Simulation summary

Task: estimate the optB88-vdW result for cubic Cu3 Hf1 S4 [P$\bar{4}$3m, cubic].
Answer: average volume per atom 21.5 Å³/atom

Q: What does MEAM (force field) give for V [Fm-3m]?
A: The average volume per atom is 14.0 Å³/atom.
Measurements on V (Im-3m) find a volume of 13.94 Å³/atom (diffraction).

Q: What does LDA give for Sc2AlGaN4 [C2/m] (+2.4% biaxial strain in the (001) plane)?
A: The average volume per atom is 10.1 Å³/atom.

Q: What does r²SCAN give for rhombohedral Cs1 La1 S2 [R3m, rhombohedral]?
A: The average volume per atom is 32.9 Å³/atom.

Q: What does AM05 give for tetragonal Al2 Sr1 Te4 [P4/nbm, tetragonal]?
A: The average volume per atom is 32.6 Å³/atom.

Q: What does SevenNet-0 (machine-learned potential) give for monoclinic As1 B4 N2 P1 [Pm, monoclinic] (under an applied pressure of 1.5 GPa) (remark: doubtful: it relaxed to a cell whose proportions differ from the given one's by over 8%)?
A: The average volume per atom is 8.8 Å³/atom.

Q: What does r²SCAN give for hexagonal Pd4 V3 [P6/mmm, hexagonal]?
A: The average volume per atom is 14.1 Å³/atom.

Task: estimate the LDA result for MgAuSb [F-43m].
Answer: average volume per atom 21.7 Å³/atom

Task: estimate the BEEF-vdW result for monoclinic Hf1 Pt1 Se2 Te2 [Pm, monoclinic].
Answer: average volume per atom 28.1 Å³/atom

Q: What does HSE give for rhombohedral Mg1 Rh5 [R32, rhombohedral] (-2.4% equibiaxial strain in (0001))?
A: The average volume per atom is 13.4 Å³/atom.

Q: What does GGA-PBEsol give for monoclinic Br2 Cs3 F1 H1 Rb1 [Pm, monoclinic]?
A: The average volume per atom is 35.2 Å³/atom.

Task: estimate the r²SCAN result for Ti2NbAl9 [P-3m1].
Answer: average volume per atom 15.5 Å³/atom

Q: What does GGA-PBEsol give for monoclinic Ge2 La6 S3 Se1 [C2, monoclinic]?
A: The average volume per atom is 26.7 Å³/atom.

Q: What does LDA give for monoclinic B6 Mo2 Ta3 W1 [C2, monoclinic]?
A: The average volume per atom is 10.4 Å³/atom.

Q: What does MACE-MPA-0 (machine-learned potential) give for tetragonal B1 Cu1 Hg1 Se4 Zn1 [I$\bar{4}$, tetragonal]?
A: The average volume per atom is 21.9 Å³/atom.

Task: estimate the r²SCAN+D3(BJ)-ATM result for orthorhombic Ba1 Cl1 O2 Sb1 [Cmcm, orthorhombic].
Answer: average volume per atom 20.7 Å³/atom
When it is measured, the volume is 20.63 Å³/atom (diffraction).